Calculated properties

Compound & Space group & Case & Method & Result & experiment \\
\hline
Rb2PtI6 & Fm-3m & - & r²SCAN & volume 40.9 Å³/atom & volume = 39.20 Å³/atom (diffraction) \\
HfZrTi2N4 & Cccm & - & PBE & volume 10.8 Å³/atom & - \\
ZrSiC2 & Cm & uniaxially strained by -3% along [001] & PET-MAD-S 1.6 (machine-learned potential) & energy relative to the unstrained cell 12.21 meV/atom; uniaxial stress, positive in tension -10.51 GPa & - \\
ordered CdS0.125Se0.5Te0.375 & P3m1 & +1% biaxial strain parallel to (0001) & PBE & lattice constant a 4.517 Å; lattice constant c 29.00 Å; density 5.281 g/cm³; mean distance to the nearest neighbour 2.714 Å; shortest distance from Cd to its first shell of neighbours 2.571 Å; longest distance from Cd to its first shell of neighbours 2.871 Å & - \\